compound; space group; system; theory; remark; result; measured
hexagonal Lu₂O₃; -; -; r2SCAN; -; bulk modulus 166 GPa; Lu2O3 (Mn2O3 type, Ia-3): bulk modulus = 139.74 GPa (polycrystal, 293 K, adiabatic, 96% dense, resonance)
trigonal ordered In₀.₅Ga₀.₅P; P3m1, #156; +1.6% (0001) biaxial strain; PBEsol; without LO-TO splitting; top optical phonon 347 cm-1; unstrained In0.5Ga0.5P (alloy, F-43m): highest zone-centre phonon = 372 cm⁻¹ (infrared transmission)
hexagonal TaWCo₆; P6̄m2, #187; -0.75% (0001) biaxial strain; LDA; -; "density of states within about 0.2 eV of the Fermi level 0.934 states/eV per atom; energy relative to the unstrained cell 2.636 meV/atom; mean in-plane stress, positive in tension -4.880 GPa"; -
rhombohedral PbHgS₂; R3̄m, #166; -; PET-MAD-S 1.6 (machine-learned potential); -; "elastic constant C11 78.07 GPa; elastic constant C12 67.33 GPa; elastic constant C13 49.00 GPa; elastic constant C33 89.96 GPa; elastic constant C44 -2.93 GPa"; -
rhombohedral InGaSe₃; R32, #155; -; PET-MAD-S 1.6 (machine-learned potential); -; volume 23.6 Å³/atom; -
orthorhombic TiNbSi₂; Immm, #71; +1% (001) biaxial strain; PBEsol; -; "lattice constant a 3.572 Å; lattice constant b 4.519 Å; lattice constant c 7.430 Å; density 5.453 g/cm³; mean distance to the nearest neighbour 2.564 Å; shortest distance from Si to its first shell of neighbours 2.552 Å"; -
rhombohedral Bi₂S₃; R3̄m, #166; +1.5% (0001) biaxial strain; rev-vdW-DF2; without LO-TO splitting; top optical phonon 249 cm-1; -
cubic TiSiO₄; F4̄3m, #216; P = 5 GPa; PBE+SOC; -; volume 20.1 Å³/atom; -
rhombohedral NiPtF₆; R3̄, #148; -0.75% (0001) biaxial strain; LDA; -; computed band gap 0.73 eV; -
orthorhombic HfTi₈; Amm2, #38; -; PBEsol; -; computed band gap 0.00 eV; -
rock salt CrN; Fm3̄m, #225; -; PBE; not the ground state; net moment 1.04 μB/atom; -
Nb3MoS8; Cm; -; PBE+D3(BJ); -; "lattice constant a 11.88 Å; lattice constant b 3.264 Å; lattice constant c 11.32 Å; density 4.836 g/cm³; mean distance to the nearest neighbour 2.435 Å; β of the conventional cell 99.06 °"; -